MgZnO2 in Pm, +1% biaxial strain in the (001) plane; HSE06@PBE; calculated band gap: 3.87 eV [observed: Mg0.5Zn0.5O (alloy): band gap = 4.5 eV (film, metastable solid solution)]
NbMo2ReS8 in Imm2, No. 44, (010) biaxial strain, ε = +1.5%; PBE+D3(BJ); longest distance from S to its first shell of neighbours: 2.456 Å; strain normal to the (010) plane: -0.501 %
MoWS4 in P-6m2, No. 187; rVV10; elastic constant C33: 57.00 GPa; elastic constant C44: 14.05 GPa; Poisson's ratio (Hill average): 0.238
LaScNb2O8 in C2, No. 5; DFT-LDA; mean distance from the Sc site to its 8 nearest neighbours: 2.253 Å
zinc-blende AlAs, (001) biaxial strain, ε = -3%; LAK; energy relative to the unstrained cell: 17.65 meV/atom; mean in-plane stress, positive in tension: -4.111 GPa
SnGeSi2O8 in Cmm2, +2.4% uniaxial strain along [100]; DFT (PBEsol); longest distance from Si to its first shell of neighbours: 1.908 Å
GeSi7 in Cm; HSE06@PBE; calculated smallest direct gap: 1.231 eV
gamma-Ni; DFT (PBE); density of states within about 0.2 eV of the Fermi level: 1.614 states/eV per atom; mean Fermi velocity: 2.938 10⁵ m/s; spin polarisation near the Fermi level: -79.13 %; largest spin moment on one atom: 0.630 μB [observed: ordered moment = 0.6 μB (for Ni, reduced to saturation at 0 K)]
Al2TeSe in R3m; LDA (VWN); electron effective mass: 0.34 m_e
Al4Te2SeS in P3m1, No. 156; GW (G₀W₀@PBE); calculated band gap: 1.65 eV
TaWTe4, 2D slab, +1% in-plane biaxial strain; DFT (PBEsol); density of states within about 0.2 eV of the Fermi level: 0.663 states/eV per atom; energy relative to the unstrained cell: 1.972 meV/atom; mean in-plane stress, positive in tension: 0.829 N/m
Ba3Mg2HgB3O9F3 in R3, No. 146; PBE+D3 (remark: doubtful: the cell isn't fully relaxed); hole mass (harmonic mean over directions): 2.863 m_e
Cu3GaN in Pm-3m, No. 221; r2SCAN meta-GGA; volume: 12.2 Å³/atom
InSc4N5 in R-3m; DFT (PBE) (remark: doubtful: it includes the strain energy of another functional's geometry); formation energy: -1.45 eV/atom
W2NbCN2 in Cm, No. 8, ordering with Cm symmetry, 56% of pairs unlike; r2SCAN meta-GGA; formation energy: -0.50 eV/atom
Au2PbS3 in Cc, No. 9, +0.5% uniaxial strain parallel to [010]; HSE06@PBE; calculated band gap: 0.83 eV
In3GaSe4 in P3m1, No. 156; PBE+D3(BJ); bulk modulus: 27 GPa
Ge2BiGaSe5 in P3m1, No. 156; LDA (VWN); density of states within about 0.2 eV of the Fermi level: 0.326 states/eV per atom
AuSb2 in Pa-3, No. 205; PW91; density of states within about 0.4 eV of the Fermi level: 0.426 states/eV per atom
Zr2Fe3Ge in P63/mmc, -1.2% biaxial strain in the (0001) plane; DFT-LDA; calculated band gap: 0.00 eV
SiGe in Cm, No. 8, +3% equibiaxial strain in (001), other strain components zero; r²SCAN+rVV10; calculated smallest direct gap: 0.653 eV
SnS2 in I-42d; AM05; hole mass (harmonic mean over directions): 0.575 m_e
ZnSnO3 in R32, No. 155, (0001) biaxial strain, ε = -3.6%; SevenNet-l3i5 (machine-learned potential); volume: 11.4 Å³/atom
AgCu3Ni2Sn2 in Pm, +2% biaxial strain in the (001) plane, other dimensions held; SevenNet-l3i5 (machine-learned potential); energy relative to the unstrained cell: 8.857 meV/atom; mean in-plane stress, positive in tension: 4.560 GPa